DFT results

Task: estimate the HSE result for Hf$_{2}$NZr (space group P4/nmm, tetragonal).
Answer: softest optical mode frequency at q = 0 (negative if unstable) 68.15 cm-1

Task: estimate the GGA-PBEsol result for CdHg$_{2}$MgSe$_{4}$ (space group P$\bar{1}$, triclinic).
Answer: directional harmonic mean hole mass ⟨1/m$_{h}$*⟩⁻¹ 0.608 m_0

Q: What does MACE-MPA-0 (machine-learned potential) give for Cu$_{2}$Nb$_{5}$ (space group I4/mmm, tetragonal)?
A: The incompressibility is 173 GPa.

Task: estimate the HSE result for Na4BaAs2 (space group R-3m) (+2% biaxial strain in the (10-10) plane).
Answer: lattice parameter c 26.72 angstrom, mass per unit volume 3.233 g cm⁻³, ⟨d$_{NN}$⟩ 3.030 angstrom, shortest Ba nearest-neighbour distance 3.538 angstrom, longest center-to-vertex distance in the Ba coordination polyhedron 3.713 angstrom and strain along the (10$\bar{1}$0) plane normal -1.010 %

Task: estimate the MACE-MPA-0 (machine-learned potential) result for Bi$_{2}$ClGdO$_{4}$ (space group P4/mmm, tetragonal) (-1% biaxial strain parallel to (001)).
Answer: mean atomic volume 17.4 A^3/atom
Measurements on unstrained Bi2ClGdO4 (P4/mmm) find a volume of 16.75 Å³/atom (diffraction).

Q: What does PET-OMAD-S+D3(BJ) (machine-learned potential) give for Al$_{3}$GaIn$_{3}$Sb$_{7}$ (space group R3m, rhombohedral)?
A: The mean atomic volume is 30.2 A^3/atom.

Q: What does GGA-PBEsol give for LaYO$_{3}$ (lanthanum yttrium oxide) (space group P$\bar{6}$m2, hexagonal)?
A: The mean atomic volume is 20.3 A^3/atom.

Q: What does PET-OMat-S (machine-learned potential) give for AlNb$_{2}$Ti (space group P4$_{2}$/mmc, tetragonal)?
A: The softest optical mode frequency at q = 0 (negative if unstable) is 40.71 cm-1.

Task: estimate the r²SCAN result for AmOCl (americium oxychloride) (space group P4/nmm, tetragonal) (+1.5% [110] uniaxial strain).
Answer: maximum local spin moment 6.010 μ_B

Q: What does r2SCAN+rVV10 give for CrF$_{6}$Tl (space group R$\bar{3}$, rhombohedral) (+0.75% biaxial strain parallel to (0001))?
A: The maximum local spin moment is 2.527 μ_B, the orbital magnetic moment of the most magnetic element is -0.029 μ_B, the strain energy per atom is 0.219 meV per atom and the half-trace of the in-plane stress tensor (compression negative) is 0.353 GPa.

Q: What does MEAM (force field) give for Co$_{2}$FeNi$_{2}$ (space group R3m, rhombohedral) (+1.5% biaxial strain parallel to (0001))?
A: The strain energy per atom is 5.297 meV per atom and the half-trace of the in-plane stress tensor (compression negative) is 4.881 GPa.

Q: What does WC give for Mg$_{2}$O$_{8}$V$_{3}$ (space group C2/m, monoclinic) (+3% biaxial strain parallel to (001))?
A: The magnetic moment is 0.08 μ_B/atom.

Task: estimate the PET-MAD-S 1.6 (machine-learned potential) result for GaBPAs (space group R3m).
Answer: softest optical mode frequency at q = 0 (negative if unstable) 105.6 cm-1

Task: estimate the MS-B86bl result for chalcopyrite copper aluminum diselenide (-1.5% biaxial strain parallel to (100)).
Answer: calculated E$_{g}$^dir 1.321 eV
When unstrained CuAlSe2 (I-42d) is measured, the band gap is 2.67 eV (295 K).

Task: estimate the LMBJ result for AlGaTe$_{2}$ (space group I4/mcm, tetragonal).
Answer: directional harmonic mean hole mass ⟨1/m$_{h}$*⟩⁻¹ 0.414 m_0

Q: What does r²SCAN give for Co$_{2}$NiW (space group I$\bar{4}$m2, tetragonal)?
A: The magnetic moment is 0.58 μ_B/atom.

Q: What does SevenNet-0+D3(BJ) (machine-learned potential) give for NpI$_{3}$ (neptunium triiodide) (space group P6$_{3}$/m, hexagonal)?
A: The C$_{44}$ is 24.27 GPa, the Hill-averaged Poisson ratio is 0.261, the longitudinal wave velocity of the polycrystalline aggregate is 2.517 km/s, the v$_{t}$ (polycrystal) is 1.432 km/s and the elastic Debye temperature θ$_{D}$ is 143.9 K.

Task: estimate the SevenNet-0 (machine-learned potential) result for ZnTiF6 (space group P-31c).
Answer: mean atomic volume 13.4 A^3/atom

Q: What does HISS+SOC give for PbTaNO2 (space group P4mm) (remark: without LO-TO splitting)?
A: The top zone-centre optical mode is 781 cm-1.

Q: What does GGA-PBEsol give for Hg$_{3}$S$_{2}$Se (space group P6$_{3}$mc, hexagonal)?
A: The heat of formation is -0.17 eV per atom.

Q: What does r²SCAN give for Ag$_{4}$SnTe$_{4}$ (space group I$\bar{4}$2m, tetragonal)?
A: The mean density of states in a window of roughly ±0.2 eV centred on E$_{F}$ is 0.458 states/eV per atom.

Q: What does WC give for Al$_{5}$Co$_{4}$Mo (space group P4/mmm, tetragonal) (-1% biaxial strain parallel to (100))?
A: The mean density of states in a window of roughly ±0.2 eV centred on E$_{F}$ is 0.635 states/eV per atom.

Q: What does HSE give for zinc silicate phase II (external pressure of 7.5 GPa)?
A: The unit-cell edge length a is 6.930 angstrom, the lattice parameter c is 6.394 angstrom, the mass per unit volume is 4.820 g cm⁻³, the ⟨d$_{NN}$⟩ is 1.716 angstrom, the shortest Zn nearest-neighbour distance is 1.944 angstrom and the longest center-to-vertex distance in the Zn coordination polyhedron is 1.945 angstrom.
In experiments on Zn2SiO4 (I-42d) at ambient pressure, a = 7.007, c = 6.464 Å (diffraction structure refinement). In experiments on Zn2SiO4 (willemite, R-3) at ambient pressure, the density is 3.9 g/cm³.

Task: estimate the GGA-PBEsol result for Mg2CdZnO4 (space group P3m1) (+1.2% biaxial strain in the (0001) plane).
Answer: directional harmonic mean hole mass ⟨1/m$_{h}$*⟩⁻¹ 0.922 m_0, strain energy per atom 1.610 meV per atom and half-trace of the in-plane stress tensor (compression negative) 1.752 GPa

Q: What does HSE give for Al$_{2}$As$_{2}$In$_{3}$Sb$_{3}$ (space group Cm, monoclinic)?
A: The calculated E$_{gap}$ is 0.74 eV.

Q: What does GGA-PBEsol give for CrO$_{8}$Sn$_{2}$Ta (space group Immm, orthorhombic)?
A: The heat of formation is -2.08 eV per atom.

Q: What does r2SCAN+D3(BJ) give for Al$_{3}$IrScSn$_{2}$Y$_{2}$ (space group Amm2, orthorhombic)?
A: The mean atomic volume is 20.7 A^3/atom.

Task: estimate the GGA-PBEsol result for Cu$_{4}$MgTi (space group F$\bar{4}$3m, cubic).
Answer: mean atomic volume 13.5 A^3/atom

Q: What does r²SCAN give for Y2Ni3MnGe4 (space group P-4m2) (-0.8% biaxial strain in the (001) plane)?
A: The mean density of states in a window of roughly ±0.2 eV centred on E$_{F}$ is 0.453 states/eV per atom, the maximum local spin moment is 3.666 μ_B and the half-trace of the in-plane stress tensor (compression negative) is -1.374 GPa.

Q: What does vdW-DF-cx give for AsS$_{3}$Sn (space group C2/m, monoclinic)?
A: The mean atomic volume is 23.8 A^3/atom.

Task: estimate the r²SCAN result for Ca8Sn3GeP8 (space group P1).
Answer: calculated E$_{g}$^dir 1.020 eV

Task: estimate the r²SCAN result for O$_{4}$TeTl$_{2}$ (space group I4/mmm, tetragonal).
Answer: incompressibility 48 GPa